DFT results

formula, space group, theory, remark, ΔHf [eV atom⁻¹], experiment
ZrTa2Al4, I4/mmm, PBEsol, -, -0.36, -
Ti2NbCo8Al, Fmmm, PBEsol, -, -0.33, -
UPtGa, P-62m, SCAN+rVV10, doubtful: it includes the strain energy of another functional's geometry, -0.72, -
Mg5Rh4Pt, P4/mmm, r²SCAN, -, -0.56, -
Ti10Sn7, P-31m, HSE06, doubtful: it includes the strain energy of another functional's geometry, -0.39, -
Rh3CoNi12, P4/mmm, HSE06, -, -0.10, -
Cr3Si-type Nb3Pt, -, LDA, doubtful: it includes the strain energy of another functional's geometry, -0.41, -
TiRuCoGe, F-43m, r²SCAN, doubtful: it includes the strain energy of another functional's geometry, -0.56, -
IrCoNi2Al4, I4mm, BEEF-vdW, doubtful: it includes the strain energy of another functional's geometry, -0.69, -
Hf3TiIn2Al2, I4mm, PET-OMAD-S (machine-learned potential), -, -0.31, -
Nb2Cr3Mo, R-3m, rSCAN, doubtful: it includes the strain energy of another functional's geometry, 0.17, -
TaMo3Se6Te2, P-6m2, rVV10, -, -0.46, -
orthorhombic HgO, -, rev-vdW-DF2, -, -0.40, "formation enthalpy -91 kJ/mol (298 K, Kubaschewski thermochemical tables)"
Hf4Rh3Zn, I4/mmm, r²SCAN+SOC, doubtful: it includes the strain energy of another functional's geometry, -0.71, -
CaYNi2As2, P-3m1, r²SCAN, -, -1.07, -
Zn6SiGe2O12, P1, r²SCAN+D3(BJ), -, -1.92, -
RbK3ZnP2, R3m, rSCAN, doubtful: it includes the strain energy of another functional's geometry, -0.49, -
Al8AsP3Sb4, R-3m, PET-MAD-S 1.6 (machine-learned potential), -, -0.15, -
Bi3As5Te6, Pm, LDA, -, -0.04, -
Na2BiInSe4, P2/m, r²SCAN, -, -0.92, -
Pd4SeS7, R3, MACE-MPA-0 (machine-learned potential), -, -0.20, -
Nb12AlSi5C6, P-62m, PBEsol, -, -0.65, -
Ni2Pt2AlSi7, Fmm2, r²SCAN, -, -0.46, -
InNbO3, R-3, LDA, doubtful: it includes the strain energy of another functional's geometry, -2.28, -